{"formula": "tetragonal hafnium nitride Hf₅N₄", "sg": "I4/m", "case": "-1.2% isotropic strain within the (110) plane", "xc": "r2SCAN meta-GGA", "V/N [A^3/atom]": 12.5}
{"formula": "rhombohedral indium cobalt nickel antimonide In₂CoNiSb₂", "sg": "R3m", "xc": "MACE-MPA-0 (machine-learned potential)", "K0 [GPa]": 75}
{"formula": "trigonal nickel indium tin antimonide Ni₄In₃Sn₂Sb", "sg": "P3m1", "case": "-1.2% isotropic strain within the (0001) plane", "xc": "GGA-PBEsol", "electronic density of states near the Fermi level (within about 0.2 eV) [states/eV per atom]": 0.374, "elastic strain energy [meV atom⁻¹]": 2.522, "average of the two in-plane principal stresses (tension taken as positive) [GPa]": -1.819}
{"formula": "Cr4Cu2CN", "sg": "Pmm2", "xc": "GGA-PBEsol", "V/N [A^3/atom]": 10.1}
{"formula": "hexagonal GeO", "sg": "P6₃mc", "xc": "r²SCAN+rVV10", "mass per unit volume [g cm⁻³]": 4.716, "average nearest-neighbor distance [Å]": 1.933, "cell length a [Å]": 3.641, "c-axis lattice parameter [Å]": 10.87, "mean bond length between the Ge site and its 4 nearest neighbours [Å]": 2.111}
{"formula": "rhombohedral CO₂", "sg": "R3̄c", "xc": "rVV10", "V/N [A^3/atom]": 14.0, "experiment": "CO2 (Pa-3): volume = 14.82 Å³/atom (150 K, diffraction)"}
{"formula": "Rb2SnH5F", "sg": "I4mm", "case": "+2.25% uniaxial strain along [100], other dimensions held", "xc": "HSE06+BSE", "exciton binding energy (lowest direct state) [eV]": 0.947}
{"formula": "tetragonal copper tin germanide Cu₈SnGe", "sg": "P422", "case": "uniaxial strain ε = +0.5% along [110]", "xc": "GGA-PBEsol", "V/N [A^3/atom]": 14.0}
{"formula": "tetragonal W-Rh-Al compound WRh₂Al", "sg": "P4/mmm", "case": "-1% isotropic strain within the (100) plane", "xc": "DFT-LDA", "electronic density of states near the Fermi level (within about 0.2 eV) [states/eV per atom]": 0.288, "average Fermi velocity [10⁵ m/s]": 6.370, "elastic strain energy [meV atom⁻¹]": 4.870, "average of the two in-plane principal stresses (tension taken as positive) [GPa]": -5.765}
{"formula": "half-Heusler TiPtGe", "sg": "F-43m", "case": "+2.4% biaxial strain in the (110) plane, other dimensions held", "xc": "HSE06 hybrid DFT", "remark": "doubtful", "average electron effective mass [m_e]": 1.66}
{"formula": "tetragonal W-Mn-Pt-Ni compound W₂MnPtNi₂", "sg": "P4mm", "xc": "r2SCAN meta-GGA", "remark": "not the ground state", "formation energy from the elements [eV per atom]": -0.04}
{"formula": "trigonal TiNb₃SSe₇", "sg": "P3m1", "xc": "optB88-vdW", "electronic density of states near the Fermi level (within about 0.4 eV) [states/eV per atom]": 0.527}
{"formula": "orthorhombic GaBAs₂", "sg": "Pmc2₁", "xc": "HSE06 hybrid DFT", "mass per unit volume [g cm⁻³]": 5.370, "average nearest-neighbor distance [Å]": 2.176, "cell length a [Å]": 3.635, "unit-cell edge length b [Å]": 6.449, "c-axis lattice parameter [Å]": 6.077, "mean bond length between the B site and its 4 nearest neighbours [Å]": 2.125}
{"formula": "BaBiSe2F", "sg": "P4/nmm", "case": "+1.5% uniaxial strain along [110]", "xc": "GW (G0W0 from r²SCAN)", "computed lowest direct bandgap [eV]": 1.127}
{"formula": "trigonal lutetium aluminum oxide Lu₉Al₃O₂", "sg": "P3̄m1", "xc": "PET-OMat-S (machine-learned potential)", "remark": "without LO-TO splitting", "maximum zone-center phonon frequency (no LO-TO splitting) [cm-1]": 362}
{"formula": "TaPt7", "sg": "C2/m", "xc": "GFN1-xTB (tight binding)", "V/N [A^3/atom]": 16.6}
{"formula": "Mo2SnGe", "sg": "R3m", "xc": "vdW-DF3-opt2", "electronic density of states near the Fermi level (within about 0.2 eV) [states/eV per atom]": 0.823, "average Fermi velocity [10⁵ m/s]": 3.554}
{"formula": "triclinic Cu₂ZnSnSe₂Te₂", "sg": "P1", "case": "P1 ordering, 50% unlike pairs", "xc": "r2SCAN meta-GGA", "remark": "doubtful: it includes the strain energy of another functional's geometry", "relative energy vs. C2 ordering [meV atom⁻¹]": 59.15}
{"formula": "tetragonal chromium cobalt palladium nitride CrCo₂PdN", "sg": "P4/mmm", "case": "uniaxial strain ε = +2.4% along [001]", "xc": "MS1", "R at 589 nm [%]": 46.10, "589 nm refractive index": 3.076, "k at 589 nm": 2.493, "193 nm refractive index": 1.348, "k at 193 nm": 1.724}
{"formula": "monoclinic AuPTe", "sg": "Cm", "case": "uniaxial strain ε = -1.2% along [010]", "xc": "GGA-PBEsol", "elastic strain energy [meV atom⁻¹]": 1.136, "uniaxial stress (+ tensile, − compressive) [GPa]": -1.437}
{"formula": "tetragonal Mg-Lu compound Mg₅Lu", "sg": "P4/mmm", "xc": "optPBE-vdW", "V/N [A^3/atom]": 23.7}
{"formula": "monoclinic TlInP₂S₆", "sg": "P2₁", "xc": "r2SCAN meta-GGA", "remark": "doubtful", "average electron effective mass [m_e]": 1.31}
{"formula": "hexagonal U-Co-Ga compound UCoGa", "sg": "P6̄2m", "xc": "GGA-PBEsol", "cell length a [Å]": 6.432, "c-axis lattice parameter [Å]": 3.952, "mass per unit volume [g cm⁻³]": 12.90, "average nearest-neighbor distance [Å]": 2.580, "d_min(U–first shell) [Å]": 2.738, "largest U–ligand distance in the first coordination shell [Å]": 3.321, "experiment": "a = 6.691 Å (Fe2P type, 298 K), density = 11.96 g/cm³ (300 K)"}
{"formula": "trigonal In₂PAs", "sg": "P3̄m1", "case": "P3̄m1 ordering, 25% unlike pairs", "xc": "SCAN", "remark": "doubtful: it includes the strain energy of another functional's geometry", "E_rel (reference: P3̄m1 ordering, 12% unlike pairs) [meV atom⁻¹]": -1.020}
{"formula": "Ir5Cu", "sg": "P4/mmm", "xc": "PET-OMAD-S (machine-learned potential)", "formation energy from the elements [eV per atom]": 0.04}
{"formula": "monoclinic ScBr₂I", "sg": "C2/m", "case": "-1.2% isotropic strain within the (001) plane", "xc": "RS-DDH", "computed lowest direct bandgap [eV]": 4.404}
{"formula": "tetragonal Ce-Gd-In compound CeGd₂In₃", "sg": "P4/mmm", "xc": "GGA-PBEsol", "mass per unit volume [g cm⁻³]": 8.609, "average nearest-neighbor distance [Å]": 3.280, "cell length a [Å]": 3.366, "c-axis lattice parameter [Å]": 13.61, "mean bond length between the Gd site and its 12 nearest neighbours [Å]": 3.305}
{"formula": "tetragonal uranium platinum phosphide UPtP₂", "sg": "P4/nmm", "xc": "PET-OMat-S (machine-learned potential)", "lowest zone-centre optic mode frequency (negative when imaginary) [cm-1]": 37.13}
{"formula": "hexagonal niobium phosphide NbP₂", "sg": "P6/mmm", "xc": "MS2", "electronic density of states near the Fermi level (within about 0.2 eV) [states/eV per atom]": 0.664, "average Fermi velocity [10⁵ m/s]": 6.316}
{"formula": "monoclinic Ti-Ni-Al compound TiNiAl₆", "sg": "C2", "xc": "BLYP", "remark": "doubtful: it includes the strain energy of another functional's geometry", "formation energy from the elements [eV per atom]": -0.29}
{"formula": "tetragonal sodium manganese tin selenide Na₂MnSnSe₄", "sg": "I4̄", "xc": "DFT-LDA", "maximum local spin moment [μ_B]": 4.178}
{"formula": "HfTiNbGa", "sg": "P4mm", "xc": "GGA-PBEsol", "stiffness matrix element C13 [GPa]": 102.1, "stiffness matrix element C33 [GPa]": 172.5, "stiffness matrix element C44 [GPa]": 67.61, "Poisson's ratio (Voigt–Reuss–Hill average)": 0.339}